Computed values

Formula & Space group & System & experiment & Theory & Result \\
\hline
BiAsSe$_{3}$ & P2$_{1}$/m & - & - & r2SCAN & unit-cell parameter a 6.563 Å; lattice constant b 3.952 Å; unit-cell parameter c 10.80 Å; calculated density 6.220 g/cm3; mean nearest-neighbour distance 2.641 Å; ∠(a, c) of the conventional cell 97.11 deg \\
hexagonal CsVCl$_{3}$ & P6$_{3}$/mmc & - & a = 7.23, c = 6.03 Å (hexagonal, CsNiCl3 type) & r2SCAN & unit-cell parameter a 7.253 Å; unit-cell parameter c 6.193 Å; calculated density 3.416 g/cm3; mean nearest-neighbour distance 2.723 Å \\
Ba$_{3}$Fe$_{2}$SnO$_{9}$ & P$\bar{3}$m1 & - & - & r2SCAN & unit-cell parameter a 5.666 Å; unit-cell parameter c 6.935 Å; calculated density 6.774 g/cm3; mean nearest-neighbour distance 2.137 Å \\
CrAu$_{2}$Ni & I$\bar{4}$m2 & -1.2% uniaxial strain along [110] & - & PBEsol & unit-cell parameter a 3.803 Å; unit-cell parameter c 7.949 Å; calculated density 14.58 g/cm3; mean nearest-neighbour distance 2.672 Å; minimum distance from Au to its nearest neighbors 2.672 Å; longest Au–neighbour distance in the first coordination sphere 2.750 Å \\
La2Cu2Zn & Immm & - & - & r2SCAN & unit-cell parameter a 4.386 Å; lattice constant b 5.328 Å; unit-cell parameter c 9.339 Å; calculated density 7.156 g/cm3; mean nearest-neighbour distance 2.792 Å \\
Ta5Mo2 & R-3m & - & - & r2SCAN & unit-cell parameter a 4.629 Å; unit-cell parameter c 19.58 Å; calculated density 15.03 g/cm3; mean nearest-neighbour distance 2.732 Å \\
IrPt$_{2}$PdSi$_{4}$ & Pm & +2% biaxial strain in the (010) plane & - & r2SCAN & unit-cell parameter a 5.618 Å; lattice constant b 3.476 Å; unit-cell parameter c 6.146 Å; calculated density 11.08 g/cm3; mean nearest-neighbour distance 2.426 Å; minimum distance from Pt to its nearest neighbors 2.424 Å \\
Mg$_{2}$SnCdSe$_{4}$ & C2/m & -1.5% biaxial strain in the (010) plane & - & HSE06 & unit-cell parameter a 13.19 Å; lattice constant b 4.055 Å; unit-cell parameter c 6.804 Å; calculated density 5.518 g/cm3; mean nearest-neighbour distance 2.745 Å; minimum distance from Se to its nearest neighbors 2.689 Å \\
C$_{10}$H$_{8}$Cl$_{2}$F$_{2}$N$_{2}$Pt & P$\bar{1}$ & at 0.5 GPa & C10H8Cl2F2N2Pt (P-1): a = 6.956, b = 7.019, c = 7.63 Å (150 K, diffraction structure determination, on the paper's own axes) & r2SCAN+D3(BJ) & unit-cell parameter a 6.653 Å; lattice constant b 6.971 Å; unit-cell parameter c 7.441 Å; calculated density 2.744 g/cm3; mean nearest-neighbour distance 1.277 Å; minimum distance from Pt to its nearest neighbors 2.008 Å \\
SbTeSe$_{3}$ & P2$_{1}$/m & - & - & r2SCAN & unit-cell parameter a 6.530 Å; lattice constant b 4.259 Å; unit-cell parameter c 11.17 Å; calculated density 5.248 g/cm3; mean nearest-neighbour distance 2.637 Å; ∠(a, c) of the conventional cell 97.92 deg \\
Ca$_{2}$CoPtN & P4/mmm & - & - & r2SCAN & unit-cell parameter a 4.987 Å; unit-cell parameter c 3.456 Å; calculated density 6.729 g/cm3; mean nearest-neighbour distance 2.295 Å \\
Rh3NiAl6 & Amm2 & at 8 GPa & - & r2SCAN & unit-cell parameter a 4.301 Å; lattice constant b 4.300 Å; unit-cell parameter c 13.94 Å; calculated density 6.819 g/cm3; mean nearest-neighbour distance 2.504 Å; minimum distance from Rh to its nearest neighbors 2.477 Å \\